First-principles data

GePtSc (F-43m)
functional: DFT-r2SCAN
formation energy: -1.04 eV per atom

BaCo2O5Sr (Pmmm)
functional: r2SCANh
net magnetic moment: 0.00 μB per atom

BeK2S4Si (C2)
functional: DFT-HSE06
calculated band gap: 4.30 eV

U2AsN2 (I4/mmm)
functional: DFT-r2SCAN
net magnetic moment: 0.60 μB per atom

Co2Ga3Nb3Ni4 (P-3m1), spin-paired calculation
functional: DFT-PBE
volume: 13.3 Å³ per atom

CaIrPb (Pnma)
functional: DFT-r2SCAN
shear modulus: 26 GPa
Young's modulus: 71 GPa

BiRb (P21/c)
functional: r2SCAN+rVV10
calculated band gap: 0.60 eV

beryllium carbide (Fm-3m)
functional: DFT-r2SCAN
volume: 6.7 Å³ per atom
lab value: volume 6.77 Å³/atom (diffraction)

CeCs2O3 (Cmc21)
functional: DFT-r2SCAN
net magnetic moment: 0.00 μB per atom

cadmium arsenate (R-3m)
functional: DFT-r2SCAN
volume: 13.0 Å³ per atom
lab value: Cd3(AsO4)2 (P21/c): volume 13.91 Å³/atom (diffraction)

FeHV (P4/nmm)
functional: DFT-r2SCAN
largest atomic moment: 2.68 μB
magnetisation: 0.00 T
size of the spin polarisation at Fermi level: 0.0 %

Mg2S4Si (I-42m)
functional: DFT-r2SCAN
formation energy: -1.27 eV per atom

Be2F5Rb (P321)
functional: DFT-HSE06
calculated band gap: 9.19 eV

Rb3(OH)3·2H2O (P1)
functional: r2SCAN+rVV10
net magnetic moment: 0.00 μB per atom

Ba14GeMn15O35 (F23)
functional: r2SCAN+U
remark: the magnetic order is undecided
net magnetic moment: 0.20 μB per atom

O12V7 (P-1)
functional: r2SCAN+U
formation energy: -2.49 eV per atom

K3Mn2Br7 (P63)
functional: r2SCAN+U+rVV10
remark: the magnetic order is undecided
net magnetic moment: 0.42 μB per atom

AlCdGaTe4 (I-4)
functional: r2SCAN with spin-orbit coupling
split-off energy of the valence edge in r2SCAN: 0.820 eV
spin splitting at the valence edge in r2SCAN: 0.000 meV
Rashba coefficient of the valence edge in r2SCAN: 0.08 eV Å
spin splitting at the conduction edge in r2SCAN: 0.000 meV
Rashba coefficient of the conduction edge in r2SCAN: 0.04 eV Å

CrB-type SiYb (Cmcm)
functional: DFT-PBEsol
energy to lift an f electron into the empty bands, in the Hubbard-I limit: 5.8 eV

HgMg2Sb2 (P3m1)
functional: r2SCAN+rVV10
density: 6.30 g/cm³
energy above competing phases: 68 meV/atom
cohesive energy: 2.25 eV/atom
states at Fermi level: 0.17 per eV per atom

YPt2In (P63/mmc)
functional: DFT-PBE
net magnetic moment: 0.00 μB per atom

BaMg5Bi4 (P-3m1)
functional: DFT-r2SCAN
formation energy: -0.55 eV per atom

Be3Se4Zn (P-43m)
functional: DD-r2SCANH with spin-orbit coupling
calculated band gap: 3.93 eV

europium orthosilicate (I4/mmm)
functional: the learned potential PET-OMATPES, at its own relaxed structure and not DFT's
volume in a learned potential, at its own relaxed structure: 11.82 Å³ per atom
formation energy in a learned potential, at its own relaxed structures: -3.044 eV per atom
energy above rivals in a learned potential, at its own relaxed structures: 131 meV per atom
lab value: Eu2SiO4 (Pnma): volume 14.10 Å³/atom (diffraction)

Cl9K (Cmmm)
functional: DFT-r2SCAN
net magnetic moment: 0.00 μB per atom

F2Lu3O4Rb (P-3m1)
functional: DFT-r2SCAN
formation energy: -3.61 eV per atom

Co3Ni (P63/mmc), transition: Curie
functional: r2SCAN disordered spins, mean field
mean-field Curie temperature from disordered spins: 2625 K

HgIn6Bi2 (R-3m)
functional: DFT-PBE
density: 8.22 g/cm³
energy above competing phases: 43 meV/atom
cohesive energy: 2.08 eV/atom
states at Fermi level: 0.47 per eV per atom

Ba2AgReO6 (R-3)
functional: DFT-HSE06
calculated band gap: 2.64 eV

AlCrMnOs (F-43m)
functional: DFT-r2SCAN
volume: 13.6 Å³ per atom

sodium scandium tetrafluoride (P1)
functional: DFT-r2SCAN
formation energy: -3.82 eV per atom

FeRh2Ti (Fm-3m)
functional: DFT-r2SCAN
density: 9.22 g/cm³
energy above competing phases: 85 meV/atom
cohesive energy: 5.59 eV/atom
states at Fermi level: 1.05 per eV per atom